lanthanum stannate pyrochlore by DD-r2SCANH → calculated widest band gap in the vicinity of the Fermi level 5.502 eV, calculated energy separation between the highest filled and lowest empty states 5.502 eV; vs measured: band gap 4.5 eV (pyrochlore)
CsAlTe2 [I4/mcm], Mg_Al center, site fraction 1/8 by r2SCAN → calculated widest band gap in the vicinity of the Fermi level 2.425 eV, calculated energy separation between the highest filled and lowest empty states 0.000 eV
Ge8S3SeTe4 [P1] by HSE06 → calculated widest band gap in the vicinity of the Fermi level 0.691 eV, calculated energy separation between the highest filled and lowest empty states 0.691 eV
Cd2OSe [I-42d], Bi substituting for Cd, 1 in 16 by PBEsol → calculated widest band gap in the vicinity of the Fermi level 0.537 eV, calculated energy separation between the highest filled and lowest empty states 0.000 eV
15R-zinc monosulfide [R3m], Bi_Zn center (site 4 of 5), site fraction 1/15 by MS1 → calculated widest band gap in the vicinity of the Fermi level 1.335 eV, calculated energy separation between the highest filled and lowest empty states 0.000 eV; vs measured: undoped ZnS (phase not stated): band gap 3.8 eV (298 K)
Bi2Sb2Se3Te3, Bi_Te⁰ center (3-fold site) in a sheet, 20 atoms/cell by HSE06 (remark: doubtful: the cells may differ in a second way, such as a distortion that only some of them made, so their differences needn't come from the stated change) → calculated widest band gap in the vicinity of the Fermi level 0.444 eV, calculated energy separation between the highest filled and lowest empty states 0.258 eV
ordered Mg0.5Zn0.5O [Pmma] by optB86b-vdW → calculated widest band gap in the vicinity of the Fermi level 2.574 eV, calculated energy separation between the highest filled and lowest empty states 2.574 eV; vs measured: Mg0.5Zn0.5O (alloy, P63mc): band gap 4.5 eV (film)
tetragonal scheelite bismuth vanadium tetraoxide by HSE06 → calculated widest band gap in the vicinity of the Fermi level 3.414 eV, calculated energy separation between the highest filled and lowest empty states 3.414 eV
ZnAl2O4 spinel [Fd-3m], Cd substituting for Zn, 1 in 8 by r2SCAN+D3(BJ)-ATM → calculated widest band gap in the vicinity of the Fermi level 4.582 eV, calculated energy separation between the highest filled and lowest empty states 4.582 eV
actinium sesquioxide (Ac2O3) [P-3m1] by r2SCAN → calculated widest band gap in the vicinity of the Fermi level 4.096 eV, calculated energy separation between the highest filled and lowest empty states 4.096 eV
Ba5Ta4O15 [P-3m1] by revPBE0 → calculated widest band gap in the vicinity of the Fermi level 5.362 eV, calculated energy separation between the highest filled and lowest empty states 5.362 eV; vs measured: band gap 3.98 eV (powder, UV-vis diffuse reflectance)
Mg2Cd3S3Se2 [Cm], P_S center (next to 1 Cd and 3 Mg), site fraction 1/9 by r2SCAN+D4 → calculated widest band gap in the vicinity of the Fermi level 1.166 eV, calculated energy separation between the highest filled and lowest empty states 0.262 eV